1. trigonal Mn3CdSe4 [P3m1, trigonal], at a (0001) biaxial strain of +2.4%: PW91 maximum site-projected spin moment 4.667 μB
2. O3-type sodium chromium disulfide [R-3m, rhombohedral]: DFT (LDA) maximum site-projected spin moment 2.739 μB; vs experimental value: ordered moment = 3 μB (O3-type layered, rhombohedral, for Cr, quoted experimental value)
3. orthorhombic calcium manganite: DFT-r2SCAN (remark: not the ground state) maximum site-projected spin moment 2.831 μB; vs experimental value: ordered moment = 2.75 μB (orthorhombic perovskite, for Mn)
4. tetragonal CuNi [P4/nmm, tetragonal], Cu_{Ni}^×, 32-atom supercell: WC maximum site-projected spin moment 0.403 μB
5. rhombohedral CrAuO2 (11-20) surface [R-3m, rhombohedral], slab thickness = 7.6 Å: vdW-DF-C09 maximum site-projected spin moment 2.912 μB
6. tetragonal iron telluride [P4/nmm, tetragonal], free-standing 2D crystal, 1 ML: DFT-PBEsol maximum site-projected spin moment 1.835 μB
7. orthorhombic In4PAs2Sb [Pmm2, orthorhombic], V_{Sb}^×, 32-atom supercell: DFT-PBEsol maximum site-projected spin moment 0.071 μB
8. tetragonal AuCeSb2 [P4/nmm, tetragonal]: DFT-PBEsol maximum site-projected spin moment 0.465 μB; vs experimental value: ordered moment = 1.8 μB (for Ce, give or take 0.2, the amplitude of a sinusoidal spin-density wave, at 2 K, by neutron diffraction, on a single crystal)
9. rhombohedral Ag2ReCl6 [R-3, rhombohedral], free-standing 2D crystal, 1 ML: DFT (LDA) maximum site-projected spin moment 2.027 μB
10. orthorhombic CoMgF4 (010) surface [Cmmm, orthorhombic], slab thickness = 6.6 Å: DFT-PBE maximum site-projected spin moment 2.809 μB
11. orthorhombic VTiO4 [Pmc2_1, orthorhombic]: LDA+U maximum site-projected spin moment 1.039 μB
12. β-titanium trichloride: DFT (LDA) (remark: doubtful: the k-mesh, or the interpolation on it, may be too coarse) maximum site-projected spin moment 0.036 μB
13. normal spinel nickel aluminate: DFT-PBE maximum site-projected spin moment 1.570 μB
14. rhombohedral Fe2BiLaO6 [R3, rhombohedral]: DFT-r2SCAN maximum site-projected spin moment 3.958 μB
15. MnPtSe2S2, sheet: DFT (LDA) maximum site-projected spin moment 2.887 μB
16. double perovskite MoZnBa2O6, N_{O}, 1 in every 24 substituted: r²SCAN+D3(BJ) maximum site-projected spin moment 0.283 μB
17. calcite-type cobalt carbonate: DFT-r2SCAN (remark: not the ground state) maximum site-projected spin moment 2.713 μB
18. orthorhombic chromium sulfide bromide [Pmmn, orthorhombic], free-standing 2D crystal, 1 ML: rev-vdW-DF2 maximum site-projected spin moment 2.885 μB
19. CrNbSe3S, sheet: HSEsol maximum site-projected spin moment 2.956 μB
20. orthorhombic chromium vanadate: DFT-PBEsol maximum site-projected spin moment 2.237 μB; vs experimental value: ordered moment = 2.1 μB (powder, for Cr, 4.2 K, low-resolution neutron diffraction)
21. rhombohedral ZrHfCs4I12 [R-3m, rhombohedral], V_{I}^× (next to 1 Hf), 36-atom supercell: DFT-PBEsol maximum site-projected spin moment 0.210 μB
22. monoclinic MnMg3O4 [C2/m, monoclinic]: DFT-HSE06 maximum site-projected spin moment 4.211 μB
23. cubic TiNi4GeO8 [F-43m, cubic]: PBE+U (remark: not the ground state) maximum site-projected spin moment 1.796 μB
24. monoclinic VHfO4 (001) surface [P2_1, monoclinic], slab thickness = 5.0 Å: vdW-DF-cx maximum site-projected spin moment 0.949 μB